{"compound": "CdGa2O4", "space_group": "P-42m", "system": "zinc-for-gallium substitution, substituted fraction x = 1/8", "method": "HSE06", "calculated largest Eg near the Fermi energy [eV]": 2.296, "calculated highest occupied to lowest unoccupied eigenvalue gap [eV]": 0.336, "net spin magnetisation per cell [μB]": 1, "largest single-site spin moment (m_max) [μB]": 0.201, "observed": "undoped CdGa2O4 (Fd-3m): band gap = 3.5 eV (powder, diffuse reflectance)"}
{"compound": "ScAu3O6", "space_group": "P-1", "method": "TM", "calculated largest Eg near the Fermi energy [eV]": 1.123, "calculated highest occupied to lowest unoccupied eigenvalue gap [eV]": 1.123}
{"compound": "BeGaAlTe4", "space_group": "I-4", "system": "neutral Te vacancy, 35-atom cell", "method": "HSE06", "calculated largest Eg near the Fermi energy [eV]": 1.654, "calculated highest occupied to lowest unoccupied eigenvalue gap [eV]": 1.654}
{"compound": "RaMnTeO6", "space_group": "P312", "system": "neutral manganese interstitial, 27-atom simulation cell", "method": "HSE06", "calculated largest Eg near the Fermi energy [eV]": 1.711, "calculated highest occupied to lowest unoccupied eigenvalue gap [eV]": 0.000, "net spin magnetisation per cell [μB]": 16, "largest single-site spin moment (m_max) [μB]": 4.466}
{"compound": "trirutile ZnTa2O6", "system": "sulfur-for-oxygen substitution (site 1 of 2), with 8.33% sulfur", "method": "HSE06", "calculated largest Eg near the Fermi energy [eV]": 3.537, "calculated highest occupied to lowest unoccupied eigenvalue gap [eV]": 3.537, "observed": "undoped ZnTa2O6 (Pbcn): band gap = 4.36 eV"}
{"compound": "CdZn2O3", "space_group": "P21", "system": "neutral O interstitial, 24-atom cell", "method": "CAM-B3LYP", "calculated largest Eg near the Fermi energy [eV]": 5.209, "calculated highest occupied to lowest unoccupied eigenvalue gap [eV]": 5.209}
{"compound": "Re3Cl8F", "space_group": "C2/m", "system": "middle impurity pair", "method": "DSH", "remark": "doubtful: the cell may not be fully relaxed", "calculated largest Eg near the Fermi energy [eV]": 2.015, "calculated highest occupied to lowest unoccupied eigenvalue gap [eV]": 2.015}
{"compound": "SrCu4Sn", "space_group": "F-43m", "system": "silver-for-copper substitution, substituted fraction x = 1/16", "method": "HSE06", "calculated largest Eg near the Fermi energy [eV]": 0.311, "calculated highest occupied to lowest unoccupied eigenvalue gap [eV]": 0.311}
{"compound": "MgCd3SSe3", "space_group": "Pm", "method": "HSE06", "calculated largest Eg near the Fermi energy [eV]": 2.176, "calculated highest occupied to lowest unoccupied eigenvalue gap [eV]": 2.176}
{"compound": "Pd2P2O7", "space_group": "C2/c", "method": "HISS", "calculated largest Eg near the Fermi energy [eV]": 4.175, "calculated highest occupied to lowest unoccupied eigenvalue gap [eV]": 4.175}
{"compound": "Ag3CuCl4", "space_group": "I-42m", "method": "RS-DDH", "calculated largest Eg near the Fermi energy [eV]": 2.333, "calculated highest occupied to lowest unoccupied eigenvalue gap [eV]": 2.333}
{"compound": "BaMgLa2O5", "space_group": "Immm", "system": "potassium-for-barium substitution, substituted fraction x = 1/5", "method": "HSE06", "calculated largest Eg near the Fermi energy [eV]": 4.376}
{"compound": "Ta2O5", "space_group": "Cmmm", "system": "palladium-for-tantalum substitution, substituted fraction x = 1/8", "method": "r2SCAN", "calculated largest Eg near the Fermi energy [eV]": 1.095, "calculated highest occupied to lowest unoccupied eigenvalue gap [eV]": 0.000, "observed": "undoped Ta2O5 (Amm2): band gap = 4.0 eV (powder, diffuse reflectance)"}
{"compound": "Ag2HgO4", "space_group": "I4_1/a", "system": "neutral silver vacancy, 28-atom simulation cell", "method": "PBE0", "remark": "doubtful", "calculated largest Eg near the Fermi energy [eV]": 1.318, "calculated highest occupied to lowest unoccupied eigenvalue gap [eV]": 1.318}
{"compound": "hexagonal CdTe", "system": "silicon-for-cadmium substitution, substituted fraction x = 1/18", "method": "HSE03", "calculated largest Eg near the Fermi energy [eV]": 0.849, "calculated highest occupied to lowest unoccupied eigenvalue gap [eV]": 0.849, "observed": "CdTe (P63mc): band gap = 1.47 eV (film, UV-Vis absorption)"}
{"compound": "ZrSn4S2Se8", "space_group": "P3m1", "system": "neutral selenium vacancy (site 1 of 8), 45-atom simulation cell", "method": "HSEsol+SOC", "calculated largest Eg near the Fermi energy [eV]": 0.882, "calculated highest occupied to lowest unoccupied eigenvalue gap [eV]": 0.882}
{"compound": "InGa2PAs2", "space_group": "Cm", "system": "neutral phosphorus on the arsenic site (next to 3 Ga and 1 In), 36-atom simulation cell", "method": "r2SCAN", "calculated largest Eg near the Fermi energy [eV]": 0.851, "calculated highest occupied to lowest unoccupied eigenvalue gap [eV]": 0.851}
{"compound": "zircon-type GdVO4", "method": "HISS", "calculated largest Eg near the Fermi energy [eV]": 5.163, "calculated highest occupied to lowest unoccupied eigenvalue gap [eV]": 5.163, "largest single-site spin moment (m_max) [μB]": 6.939}
{"compound": "Sc6AlN7", "space_group": "Immm", "system": "hafnium-for-scandium substitution (site 2 of 3), with 8.33% hafnium", "method": "HSE06", "calculated largest Eg near the Fermi energy [eV]": 1.022, "calculated highest occupied to lowest unoccupied eigenvalue gap [eV]": 0.000}
{"compound": "Sc7NiI12", "space_group": "R-3", "method": "HSE06", "remark": "doubtful", "calculated largest Eg near the Fermi energy [eV]": 1.048}
{"compound": "AgAlS2", "space_group": "P3m1", "system": "Bi substituting for Ag, 1 in 9", "method": "evGW@r2SCAN", "remark": "doubtful", "calculated largest Eg near the Fermi energy [eV]": 0.895, "observed": "undoped AgAlS2 (chalcopyrite, I-42d): band gap = 3.13 eV"}
{"compound": "CaH2PbO2Br2", "space_group": "Cm", "method": "r2SCAN", "calculated largest Eg near the Fermi energy [eV]": 3.707, "calculated highest occupied to lowest unoccupied eigenvalue gap [eV]": 3.707}
{"compound": "chalcopyrite ZnSiAs2", "space_group": "I-42d", "system": "niobium-for-zinc substitution, with 10% niobium", "method": "r2SCAN", "calculated largest Eg near the Fermi energy [eV]": 0.447, "calculated highest occupied to lowest unoccupied eigenvalue gap [eV]": 0.215, "observed": "undoped ZnSiAs2 (chalcopyrite, I-42d): band gap = 1.7 eV (298 K)"}
{"compound": "SiO2", "space_group": "P212121", "system": "Li substituting for Si (site 1 of 2), 1 in 8", "method": "GW (G0W0 from r2SCAN)", "calculated largest Eg near the Fermi energy [eV]": 3.738, "calculated highest occupied to lowest unoccupied eigenvalue gap [eV]": 2.194, "observed": "undoped SiO2 (amorphous, fused silica): band gap = 9.0 eV (298 K)"}
{"compound": "K2Cu3Ge5O14", "space_group": "P-1", "method": "PBEsol", "calculated largest Eg near the Fermi energy [eV]": 0.330, "calculated highest occupied to lowest unoccupied eigenvalue gap [eV]": 0.330}
{"compound": "SrLa2RuO6", "space_group": "R-3", "method": "HSE06", "calculated largest Eg near the Fermi energy [eV]": 2.140, "calculated highest occupied to lowest unoccupied eigenvalue gap [eV]": 2.140, "largest single-site spin moment (m_max) [μB]": 1.397}
{"compound": "BaCu2O2", "space_group": "I41/amd", "method": "HSE06", "calculated largest Eg near the Fermi energy [eV]": 2.618, "calculated highest occupied to lowest unoccupied eigenvalue gap [eV]": 2.618}
{"compound": "Cu2Al2S3Te", "space_group": "C2", "system": "P substituting for S (site 1 of 2), 1 in 12", "method": "HSE06", "calculated largest Eg near the Fermi energy [eV]": 1.446, "calculated highest occupied to lowest unoccupied eigenvalue gap [eV]": 0.000, "largest single-site spin moment (m_max) [μB]": 0.197}
{"compound": "Zn2SeTe", "space_group": "Pmm2", "method": "RS-DDH", "calculated largest Eg near the Fermi energy [eV]": 1.731, "calculated highest occupied to lowest unoccupied eigenvalue gap [eV]": 1.731, "observed": "ZnSe0.5Te0.5 (alloy, F-43m): band gap = 2.3 eV"}
{"compound": "3R-AgGaO2", "system": "tungsten-for-gallium substitution, substituted fraction x = 1/7", "method": "DD-RSH-CAM", "remark": "doubtful: the moment doesn't fit the electron count, so bands are partly filled on this k-mesh", "calculated largest Eg near the Fermi energy [eV]": 2.074, "calculated highest occupied to lowest unoccupied eigenvalue gap [eV]": 0.000, "net spin magnetisation per cell [μB]": 2.75, "largest single-site spin moment (m_max) [μB]": 2.048, "observed": "undoped AgGaO2 (α, R-3m): band gap = 2.4 eV"}
{"compound": "α-V2O5", "space_group": "Pmmn", "method": "HSE06", "remark": "doubtful: it relaxed to a cell whose proportions differ from the given one's by over 8%", "calculated largest Eg near the Fermi energy [eV]": 3.730, "calculated highest occupied to lowest unoccupied eigenvalue gap [eV]": 3.730, "observed": "optical gap = 2.2 eV (orthorhombic, single crystal, optical absorption edge)"}
{"compound": "Ba2LaNbO6", "space_group": "R-3", "system": "neutral barium vacancy, 30-atom simulation cell", "method": "DD-r2SCANH", "calculated largest Eg near the Fermi energy [eV]": 5.296, "calculated highest occupied to lowest unoccupied eigenvalue gap [eV]": 5.296}